Calculated properties

When BN (space group Fmm2) (+1% [010] uniaxial strain) is calculated with rev-vdW-DF2 (remark: without LO-TO splitting), the maximum zone-center phonon frequency (no LO-TO splitting) is 1342 cm^-1. When unstrained BN (hexagonal, AA' stacking, P63/mmc) is measured, the highest zone-centre phonon is 1366 cm⁻¹ (Raman spectroscopy).
We ran PBE on HfSiC2 (space group R3m) (under 9 GPa) (remark: without LO-TO splitting) and found that its maximum zone-center phonon frequency (no LO-TO splitting) is 816 cm^-1.
When ZnCd3Te4 (space group P-43m) (-2.4% [110] uniaxial strain) is calculated with PBE (remark: without LO-TO splitting), the maximum zone-center phonon frequency (no LO-TO splitting) is 200 cm^-1.
When SrGa2 (space group P6/mmm) (-4.5% uniaxial strain along [1-100], other dimensions held) is calculated with r2SCAN (remark: without LO-TO splitting), the maximum zone-center phonon frequency (no LO-TO splitting) is 255 cm^-1.
When half-Heusler MnPtSn is calculated with PBEsol (remark: without LO-TO splitting), the maximum zone-center phonon frequency (no LO-TO splitting) is 180 cm^-1.
We ran LDA on hexagonal close-packed Ir (under 5 GPa) (remark: without LO-TO splitting) and found that its maximum zone-center phonon frequency (no LO-TO splitting) is 217 cm^-1.
When GaAlSb2 (space group R3m) ((0001) biaxial strain, ε∥ = +2%, ε⊥ = 0) is calculated with PBEsol (remark: without LO-TO splitting), the maximum zone-center phonon frequency (no LO-TO splitting) is 306 cm^-1.
We ran PBEsol on YScSi2O7 (space group C2) ((001) in-plane biaxial strain of +2.4%) (remark: without LO-TO splitting) and found that its maximum zone-center phonon frequency (no LO-TO splitting) is 1012 cm^-1.
When hexagonal diamond Si ((0001) in-plane biaxial strain of -0.75%) is calculated with revPBE (remark: without LO-TO splitting), the maximum zone-center phonon frequency (no LO-TO splitting) is 502 cm^-1. Measurements on unstrained Si (4-layer polytype, P63/mmc) find a highest zone-centre phonon of 516 cm⁻¹ (powder, Raman at room temperature).
When TiCu (space group R-3m) is calculated with SevenNet-l3i5 (machine-learned potential) (remark: without LO-TO splitting), the maximum zone-center phonon frequency (no LO-TO splitting) is 172 cm^-1.
When TiSi4C5 (space group R3m) is calculated with SevenNet-l3i5 (machine-learned potential) (remark: without LO-TO splitting), the maximum zone-center phonon frequency (no LO-TO splitting) is 830 cm^-1.
When HgZnSTe (space group P3m1) (under 1.5 GPa) is calculated with Stillinger-Weber (force field) (remark: without LO-TO splitting), the maximum zone-center phonon frequency (no LO-TO splitting) is 423 cm^-1.